DFT results

At the rVV10 level, Sb on the S site (SbS) in SO3 [P2_1/c] (1 in 8) shows a net spin moment of the cell of 1 μB and a largest spin moment on one atom of 0.465 μB.
At the GW (G₀W₀@r2SCAN) level, ZrSeS [Imma] shows a calculated band gap of 0.84 eV. Experimentally, ZrSeS (alloy, P-3m1) has a band gap of 1.32 eV (optical absorption).
According to DFT-r2SCAN, a neutral Te vacancy in Na6OTe2 [P-3m1] (27-atom cell) has a mean outward shift of the defect site's first shell of neighbours of 0.019 Å and a largest shift of a host atom of 0.058 Å.
According to DFT-PBEsol, RhPdCuIn [F-43m] has a formation energy of -0.30 eV per atom.
At the DFT-r2SCAN level, a neutral Pt-on-Zn antisite (site 2 of 2) in NbPt12Zn3 [P4/mmm] (32-atom cell, from the pure elements) shows a formation energy of 1.63 eV.
At the DFT (LDA) level, the neutral Ga vacancy (VGa) in GaSb [R-3m] (28-atom cell, Ga-rich) (remark: doubtful: it includes the strain energy of another functional's geometry) shows a formation energy of 1.90 eV.
At the r2SCAN+SOC level, the (001) facet of Ag2ZnF5 [Cmcm] (10.6 Å film) shows a surface energy of 0.21 J/m².
According to r2SCAN+SOC, La3Cu [Pnma] has a density of states within about 0.4 eV of the Fermi level of 1.176 states/eV per atom.
According to DFT (LDA), a neutral La vacancy (8-fold site) in Mg3La4Ag [P4/mmm] (32-atom cell, from the pure elements) (remark: doubtful: it includes the strain energy of another functional's geometry) has a formation energy of 1.77 eV.
According to DFT-PBEsol, the (11-20) facet of GaBN2 [P3m1] (7.2 Å film) has an electron affinity of 3.18 eV.
According to DFT-PBEsol, the (110) facet of Hf3Fe2Cu [P4/mmm] (4.4 Å film) (remark: doubtful) has a density of states within about 0.2 eV of the Fermi level of 0.840 states/eV per atom.
According to DFT-r2SCAN, La2Sc2Bi2P [I4/mmm] has a lattice constant a of 4.894 Å, a lattice constant c of 16.86 Å, a density of 6.715 g/cm³, a mean distance to the nearest neighbour of 2.800 Å and a shortest distance between two atoms of 2.447 Å.